DFT results

According to HSE06@PBE, an O$_5$Ta$_2$(010) slab in Cmmm, orthorhombic (d$_{slab}$ = 6.6 Å) has a calculated smallest direct gap of 4.743 eV. Measurements on bulk O5Ta2 (Amm2) find a band gap of 4.0 eV (powder, diffuse reflectance).
At the PET-OMat-S (machine-learned potential) level, the (101) surface of CsMn2P2 in I4/mmm (3.6 Å film) shows a surface energy of 0.77 J/m².